Calculated properties

A freestanding 0.42-nm-thick (100)-oriented thin film of titanium nitride TiN [Fm-3m, no. 225] (d = 2 ML, current parallel to [011], T = 300 K) was studied in PBEsol on rescaled r2SCAN geometries (remark: not checked against measurements), where its ballistic conductance per unit width at E − E_F = -0.2 eV equals 6.92 G₀/nm, its ballistic conductance per unit width at E − E_F = -0.1 eV equals 6.58 G₀/nm, its ballistic conductance per unit width at E − E_F = +0.1 eV equals 8.92 G₀/nm and its ballistic conductance per unit width at E − E_F = +0.2 eV equals 9.82 G₀/nm.
ligand dissociation over Si-terminated Mo3Si(110) (*Mo(N(CH3)2) → *Mo + *N(CH3)2) was studied in optB88-vdW//rev-vdW-DF2 (remark: this method puts whole depositions too far uphill), where its reaction energy with each species adsorbed separately equals 0.47 eV.
Al_i in Si2CN4 [Aea2, no. 41] was studied in r2SCAN with HSE06 band edges (remark: a lower state may be missing; an unsure finite-size correction; the host's gap may be too narrow), where its (+3/+1) charge transition level above the VBM equals 1.94 eV and its (+3/+1) charge transition level below the CBM equals 3.84 eV.
Within r2SCAN meta-GGA, a Zn atom (bonded to 4 O; 2.46 Å from the defect) at an O vacancy holding one H (charge +1; as H on metal; the missing O was bonded to 2 In and 2 Zn; nearest metals Zn at 1.8 Å, In at 2.1 Å, In at 2.3 Å, Zn at 2.5 Å and In at 3.1 Å) in In-Ga-Zn oxide (amorphous, 1:1:2 metal atomic ratio) (remark: not checked against measurements; a learned potential made the glass; without the cell's charged background, about 0.2 eV higher per unit of positive charge; with the core hole its sign may differ) is found to have a Zn 1s binding energy shift without final-state effects, relative to the Zn average in the defect-free film of 0.57 eV and a Zn 1s binding energy shift in the initial-state approximation, relative to the same atom without the defect of -0.06 eV.
Li_i in rutile SnO2 [P42/mnm, no. 136] (lowest-energy structure on the migration pathway) was studied in HSE06 hybrid DFT (remark: not checked against measurements), where its lowest diagonal component of the elastic dipole tensor in its principal axes, for charge state +1 and a Fermi level at the valence band edge (positive if it swells the crystal) equals 2.0 eV, its intermediate principal value of the elastic dipole tensor (positive = expansive) for charge state +1, Fermi level at the VBM equals 6.1 eV and its elastic dipole tensor, max. principal value (q = +1, E_F at VBM, > 0 for expansion) equals 6.1 eV.
amorphous gallium zinc oxide (5:1 Ga:Zn) with one O replaced by F (O site, d(O–Ga) = 1.90, 1.92 Å and d(O–Zn) = 2.01, 2.12 Å in the pristine structure) was studied in DD-PBE0 (remark: a learned potential made the glass; not checked against measurements; one site in one model), where its (+1/-1) charge transition level below the CBM equals 0.39 eV.
Within PBE0-D3(BJ)//ωB97X-D3(BJ), the product complex of the gas-phase ligand exchange BCl3 + AlH(CH3)2 → BHCl2 + Al(CH3)2Cl (singlet) (remark: not checked against measurements) is found to have a H(298 K) − ΣH(free reactants, 298 K) of -153.1 kJ/mol.
MoO2Cl2 adsorbed on a full inhibitor layer of butanethiol (bound by BuSH + OH* → C4H9S* + H2O; 5.2 per nm²), less one molecule per cell, on amorphous InGaZnO4 with 6.9 OH per nm² (1.16 nm² cell) was studied in HSE06-D3(BJ)//r2SCAN+rVV10 (remark: not checked against measurements; one patch of a glass that a learned potential made; the slab has a lower form), where its molecular ΔE_ads (negative for binding) equals -0.79 eV.
Within binary-encounter-Bethe (BEB) theory on Hartree-Fock orbitals with an ωB97M-V threshold, gaseous GeCl3(OMe) (name: trichloro(methoxy)germane) (remark: not checked against measurements) is found to have a peak electron-impact TICS of 15.3 Å² and a peak position of the electron-impact ionization cross section of 76 eV.
Within PBE0-D3(BJ), the gas-phase reaction Si(NMe2)2(OiPr)2 → Si(NMe2)2(OiPr) + OiPr (remark: not checked against measurements) is found to have a bond-breaking enthalpy at 298 K of 491.6 kJ/mol and an entropy change of the reaction at 298 K and 1 bar of 210 J/(mol K).
Within r2SCAN meta-GGA, oxygen vacancy in amorphous indium–zinc oxide (In:Zn atomic ratio 1:2) (Fermi energy at E_C, chemical potential set by ½O2) (remark: a learned potential made the glass; not checked against measurements) is found to have a standard deviation over samples of the lowest formation energy plus long-range migration barrier, charge +2 of 0.24 eV.
Within r2SCAN+rVV10, the reaction PH3(g) → PH2* + H* (dissociative adsorption) at the two atoms of one dimer (bare Ge and bare Ge) on clean Si(001)-2×1 (2.36 nm² cell) (remark: not checked against measurements; the adsorbed state is at another site) is found to have an adsorption energy prior to reaction, negative for binding of -1.29 eV.
NH2 adsorbed on the clean Ta(110) surface (adsorbed without dissociation, 0.81/nm²) was studied in r2SCAN+rVV10, where its shortest N-Ta bond length between adsorbate and surface equals 2.24 Å and its largest change in d(N–H) from the free to the adsorbed molecule equals -0.003 Å.
the gas-phase reaction GaH2(SMe) → GaH2 + SMe was studied in ωB97M-V//PBE0-D3(BJ) (remark: not checked against measurements), where its bond-breaking enthalpy at 298 K equals 343.0 kJ/mol, its Gibbs free energy change of the reaction at 298 K and 1 bar equals 298 kJ/mol, its Gibbs free energy change of the reaction at 500 K and 1 bar equals 267 kJ/mol and its Gibbs free energy change of the reaction at 700 K and 1 bar equals 236 kJ/mol.
Within r2SCAN meta-GGA, CrB-type ScSi is found to have a unit-cell parameter a of 3.9916 Å, a cell length b of 9.8911 Å and a cell parameter along the c axis of 3.6634 Å. In experiments on it, a = 3.988, b = 9.882, c = 3.659 Å (powder, experimental cell quoted from ICSD 42946, on the paper's own axes).
Within BEEF-vdW on rescaled rev-vdW-DF2 geometries, outward diffusion of H at the Si-terminated C54-TiSi2(111) surface (axes a < b < c, the most weakly bound atom of an adsorbed layer of 10.3 H atoms/nm² (7 per cell), with the others left on the surface, from its most stable site up to 2.15 Å deep to that on the surface) (remark: not checked against measurements; the clean surface is partly reconstructed; the shallow and deep sites lie at nearly one depth; the layer reconstructs the surface, and other reconstructions may be lower) is found to have an overall ΔE‡ (no ZPE correction) of 0.44 eV.